{"compound": "GeH2Cl2", "space_group": "Cmc2_1", "method": "r2SCAN+D4", "magnetization M [μB/atom]": 0.00}
{"compound": "BaSrIn2Sn2", "space_group": "P6_3/mmc", "method": "DFT-r2SCAN", "crystallographic density D_x [g cm⁻³]": 5.72, "decomposition energy ΔE_d (compound minus competing phases) [meV/atom]": 5, "cohesive energy (E_coh) [eV atom⁻¹]": 3.18, "electronic density of states at the Fermi level N(E_F) [per eV per atom]": 0.29}
{"compound": "ThNBr", "space_group": "P4/nmm", "system": "(0 0 1) surface", "method": "r2SCAN+D4", "ionization potential (IP) [eV]": 6.18}
{"compound": "Tl2Cd2Te3", "space_group": "Imm2", "method": "DFT-r2SCAN", "calculated band gap E_g [eV]": 1.08}
{"compound": "ε-HfH2", "space_group": "I4/mmm", "method": "DFT-r2SCAN", "volume per atom [Å^3/atom]": 8.6, "expt.": "volume 8.77 Å³/atom (diffraction)"}
{"compound": "DyAgS2", "space_group": "R-3m", "method": "vdW-DF3-opt2", "crystallographic density D_x [g cm⁻³]": 6.65, "decomposition energy ΔE_d (compound minus competing phases) [meV/atom]": 55}
{"compound": "Sr2HfGeO6", "space_group": "Fm-3m", "method": "DFT-HSE06", "calculated band gap E_g [eV]": 6.43}
{"compound": "NaSb", "space_group": "P21/c", "method": "DFT-HSE06", "formation enthalpy [eV atom⁻¹]": -0.40, "expt.": "formation enthalpy -62.75 kJ/mol (298.15 K, National Bureau of Standards selected value)"}